face-centered cubic Co by DFT (PBE) → elastic modulus C12 164.6 GPa, elastic modulus C44 145.8 GPa, highest spin magnetic moment among all atomic sites 1.773 μ_B [expt.: C12 160 GPa (298 K), C44 92 GPa (298 K); Co (cubic close-packed (fcc), nanocrystalline, Fm-3m): ordered moment 1.8 μB (film, 21.6 nm, for Co, 300 K, SQUID magnetometry)]
NbWSe4 [P-6m2], with the lattice vectors of NbWS4 by PBE+D3(BJ) → average DOS within approximately ±0.2 eV of the Fermi level 0.453 states/eV per atom